Calculated properties

Within DFT-r2SCAN, the point defect Li(Pd) in PdNi3GeSi3 (R3) (1 of 4 replaced) is found to have a lattice constant a of 6.412 Å, a lattice constant c of 8.273 Å, a mean distance from the doped site to its 13 nearest neighbours of 2.618 Å and a change in volume per atom of -0.523 %.

Within DFT-HSE06, SrMo15 (R-3m) (dopants far apart) (remark: doubtful: it includes the strain energy of another functional's geometry) is found to have an interaction energy of the pair (negative for attraction) of 0.180 eV.

Within DFT-PBEsol, a (110) slab of TiRh5Ga4 (P4/mmm) (6.2 Å slab) is found to have a work function of 4.73 eV.

RaMgSbH (P3m1) was studied in DFT-HSE06, where its volume equals 27.1 Å³ per atom.

Within r2SCAN+SOC, Ca2PdIn (P4/mmm) is found to have a density of states within about 0.4 eV of the Fermi level of 0.494 states/eV per atom.

Within DFT-r2SCAN, a (100) slab of TiTaMo4 (Cmmm) (8.9 Å slab) (remark: doubtful) is found to have a density of states within about 0.2 eV of the Fermi level of 0.788 states/eV per atom.

Within HISS, a (100) slab of FeSb2O6 (ca. 9 Å thick, outermost oxygen exchanged for selenium) (remark: doubtful: the run may have ended in a false, metastable or unconverged electronic or spin state) is found to have a largest spin moment on one atom of 3.561 μB.

A (110) slab of YZrZn2 (P4/mmm) (9.6 Å slab) was studied in DFT-r2SCAN, where its density of states within about 0.2 eV of the Fermi level equals 0.858 states/eV per atom.

Within DFT-HSE06, NaSrPb3B3N6 (R-3m) is found to have a hole mass (harmonic mean over directions) of 0.411 m_e, a shear modulus (Hill average) of 40.62 GPa, a Young's modulus (Hill average) of 104.2 GPa, a highest zone-centre vibration of the computed cell of 1680 cm⁻¹, a Poisson's ratio (Hill average) of 0.282 and a longitudinal speed of sound in a polycrystal of 4.535 km/s.

Bi substituting for Re in Nb2WReSe8 (Pmm2) (1 in 4) was studied in r2SCAN+D3(BJ), where its substitution energy equals 0.81 eV.

Within MACE-MPA-0 (machine-learned potential), the neutral point defect O(i) in Cd3Zn4S4Se3 (R3m) (42-atom simulation cell, with respect to the elemental phases) is found to have a defect formation energy of 0.01 eV.

Within r2SCAN+rVV10, Ag2MoBr6 (R-3) is found to have a volume of 26.9 Å³ per atom.

Within SevenNet-l3i5 (machine-learned potential), the (11-20) surface of CuAlF6 (R-3) (4.8 Å film) is found to have a surface energy of 0.43 J/m².

Within r2SCAN+D3(BJ), the point defect Sb(Si) (site 2 of 2) in LuSi2NbO8 (I-4) (1 of 8 replaced) is found to have a calculated widest gap near the Fermi level of 2.655 eV and a calculated gap between filled and empty levels of 0.000 eV.

Within DFT-HSE06, a (100) slab of Cd4HgTe5 (I-4m2) (9.2 Å slab) is found to have a surface energy of 0.21 J/m².

A (10-10) slab of UCoAl (P-62m) (5.6 Å slab) was studied in DFT-r2SCAN (remark: doubtful), where its work function equals 3.06 eV.

A (110) slab of HfCoNiGa (F-43m) (6.3 Å slab) was studied in DFT-PBEsol, where its work function equals 4.32 eV.

Within DFT-r2SCAN, RbCrSe2 (P-3m1) is found to have a lattice constant a of 3.845 Å and a lattice constant c of 7.813 Å.

Within DFT-r2SCAN, Sr3MgP (Pm-3m) is found to have a density of states within about 0.4 eV of the Fermi level of 0.808 states/eV per atom.

The neutral point defect Va(Ba) in BaZnIn (C2/m) (24-atom simulation cell, with respect to the elemental phases) was studied in DFT-r2SCAN, where its defect formation energy equals 2.13 eV.

Within r2SCAN+rVV10, the point defect Se(S) (site 2 of 5) in Hf2TaS5Te (P1) (1 of 20 replaced) (remark: doubtful: it includes the strain energy of another functional's geometry) is found to have a substitution energy of 0.36 eV.

VMo6 (R-3m) was studied in DFT-r2SCAN, where its lattice constant a equals 4.421 Å, its lattice constant c equals 18.95 Å, its density equals 9.731 g/cm³, its mean distance to the nearest neighbour equals 2.684 Å and its shortest distance between two atoms equals 2.673 Å.

A (0001) slab of Ti3Mo2 (slab thickness ca. 9 Å, Miller indices {111} in the underlying cubic lattice, Mn substitution at the outermost Ti positions) was studied in HSE12s, where its work function equals 4.73 eV.

The point defect Se(Cl) (site 1 of 2) in Na2PbMnCl6 (R3) (1 of 24 replaced) was studied in r2SCAN+rVV10, where its net spin moment of the cell equals 19 μB and its largest spin moment on one atom equals 4.564 μB.

Within HSE12+SOC, a (100) slab of SrTiN2 (P4/nmm) (13.5 Å slab) is found to have a calculated band gap of 2.75 eV. In the lab, bulk SrTiN2 (P4/nmm) shows a band gap of 1.63 eV (polycrystal, optical absorption edge).

FeAuSb4 (P2_1/c) was studied in DFT-r2SCAN, where its bulk modulus equals 85 GPa.

Within PBEsol+DMFT, a neutral Se vacancy (site 3 of 4) in RbCrSnSe4 (Pm) (28-atom cell) is found to have a largest lasting moment of a d shell in the paramagnet of 3.541 μB and a largest instantaneous moment of a d shell of 3.720 μB.

A 2D slab of Al2Se5 (C2/m) (2 ML) was studied in N12-SX, where its electron affinity equals 3.46 eV.

Nb substituting for Hf in HfPd2Cu (Pmmn) (1 in 8) was studied in DFT-PBEsol, where its density of states within about 0.4 eV of the Fermi level equals 0.421 states/eV per atom.

The point defect Ti(Hf) in HfSb2 (P4/nmm) (1 of 8 replaced) was studied in r2SCAN+SOC, where its density of states within about 0.4 eV of the Fermi level equals 0.338 states/eV per atom.

LaPd7As2 (I4/mmm) was studied in DFT-PBEsol, where its volume equals 17.1 Å³ per atom.

The neutral point defect Ga(As) (site 4 of 6) in In2Ga5As6Sb (R3m) (supercell size: 42 atoms) was studied in DFT-r2SCAN, where its mean outward shift of the defect site's first shell of neighbours equals -0.030 Å and its largest shift of a host atom equals 0.043 Å.